Simulation summary

1. Cs<sub>2</sub>TlCrF<sub>6</sub> (Fm-3m): r²SCAN+U density 5.48 g cm⁻³, energy relative to the most stable decomposition products -28 meV/atom
2. TlAgF<sub>6</sub> (P-1): r²SCAN density 6.51 g cm⁻³, cohesive energy of the solid 2.83 eV per atom
3. Co<sub>3</sub>Si (Fm-3m), no spin: r²SCAN density 8.30 g cm⁻³, cohesive energy of the solid 4.64 eV per atom, DOS at E<sub>F</sub> 2.386 per eV per atom
4. Na<sub>2</sub>InSb (Fm-3m): HSE theoretical minimum direct band gap 0.21 eV
5. TaNbReB (Cmcm): r²SCAN density 14.22 g cm⁻³, cohesive energy of the solid 7.62 eV per atom, DOS at E<sub>F</sub> 0.279 per eV per atom
6. La<sub>3</sub>Ir<sub>4</sub>Si<sub>4</sub> (Immm): GGA-PBE bulk elastic modulus 137 GPa
7. YMgTl (P-62m): r²SCAN atomic volume 25.3 Å^3/atom [experimental value: volume = 24.92 Å³/atom (diffraction)]
8. I-Cu2WS4 (I-42m), compare: mixture: LDA against the same mixture ΔE<sub>LDA</sub> vs. competing-phase mixture 101 meV/atom
9. V<sub>5</sub>S<sub>4</sub> (I4/m): LDA net magnetic moment μ 0.00 μ_B/atom
10. Bi<sub>2</sub>CdSe<sub>4</sub> (R-3m): HSE theoretical minimum direct band gap 0.97 eV
11. LuMgAl (Imma): GGA-PBE net magnetic moment μ 0.00 μ_B/atom
12. PtPoI8 (C2): r²SCAN+rVV10 atomic volume 39.1 Å^3/atom
13. K<sub>2</sub>Tl<sub>2</sub>Ni<sub>3</sub>Cl<sub>10</sub> (C2/m): r²SCAN+U net magnetic moment μ 0.00 μ_B/atom
14. Sc<sub>2</sub>Fe<sub>2</sub>SiP (Pmc2<sub>1</sub>): r²SCAN theoretical band-gap energy 0.00 eV
15. Cu<sub>2</sub>BeSiTe<sub>4</sub> (I-42m): HSE theoretical minimum direct band gap 1.05 eV
16. BiCuS2 (R-3m): r²SCAN atomic volume 19.9 Å^3/atom [experimental value: BiCuS2 (Pnma): volume = 21.85 Å³/atom (diffraction)]
17. LiMoCl<sub>4</sub> (P2/c): r²SCAN+rVV10 density 3.23 g cm⁻³, energy relative to the most stable decomposition products 40 meV/atom, cohesive energy of the solid 3.66 eV per atom
18. AuS<sub>2</sub>I (Pnnm): r²SCAN+D4 theoretical band-gap energy 0.25 eV
19. SrLaON (P2<sub>1</sub>/c): GGA-PBE atomic volume 18.4 Å^3/atom
20. K<sub>4</sub>CoO<sub>2</sub>F<sub>3</sub> (P4/nmm): r²SCAN density 2.97 g cm⁻³, energy relative to the most stable decomposition products 8 meV/atom, cohesive energy of the solid 3.99 eV per atom
21. BaCaPt (Pnma): r²SCAN density 6.71 g cm⁻³, energy relative to the most stable decomposition products 31 meV/atom, cohesive energy of the solid 4.00 eV per atom, DOS at E<sub>F</sub> 0.32 per eV per atom
22. Ti2Ni2GeSi (Pmc21): HISS theoretical HISS band gap 0.00 eV
23. Pr2AuSb4 (P-4m2): GGA-PBEsol E<sub>form</sub> -0.79 eV per atom
24. CsReBr<sub>4</sub> (P4/mmm): r²SCAN density 3.92 g cm⁻³, energy relative to the most stable decomposition products 78 meV/atom, cohesive energy of the solid 3.25 eV per atom [experimental value: CsReBr4 (Pbca): density = 5.11 g/cm³ (single crystal, X-ray density, X-ray diffraction)]
25. TmVTeO6 (P-421m): a learned potential, on a structure that the potential relaxed and DFT didn't MLIP-relaxed volume (no DFT relaxation) 12.99 Å^3/atom, MLIP formation energy (MLIP-relaxed structure, no DFT relaxation) -2.448 eV per atom, MLIP energy above competing phases (MLIP-relaxed structure, no DFT relaxation) 62 meV/atom
26. defect chalcopyrite ZnIn<sub>2</sub>Te<sub>4</sub>: HSE theoretical minimum direct band gap 1.71 eV, density 5.55 g cm⁻³, energy relative to the most stable decomposition products -25 meV/atom [experimental value: smallest direct gap = 1.87 eV (reflectivity), density = 5.83 g/cm³ (defect chalcopyrite)]
27. Sc<sub>2</sub>Bi (P6<sub>3</sub>/mmc), no spin: r²SCAN density 7.01 g cm⁻³, cohesive energy of the solid 3.90 eV per atom, DOS at E<sub>F</sub> 1.341 per eV per atom
28. BaAg<sub>2</sub>O<sub>4</sub> (Cmmm): r²SCAN+rVV10 density 5.87 g cm⁻³, energy relative to the most stable decomposition products 97 meV/atom, cohesive energy of the solid 3.88 eV per atom
29. Na<sub>2</sub>FeGeS<sub>4</sub> (I-4): r²SCAN net magnetic moment μ 0.50 μ_B/atom
30. Ba<sub>3</sub>O(CO<sub>4</sub>) (C2/c): QSGW theoretical band-gap energy 7.27 eV
31. PbHgF8 (P4/mbm): HSE theoretical minimum direct band gap 3.56 eV
32. Mg<sub>2</sub>VWO<sub>6</sub> (P1): r²SCAN+U fit to orders, Monte Carlo Curie temperature from exchange parameters fitted to energies of magnetic configurations 62 K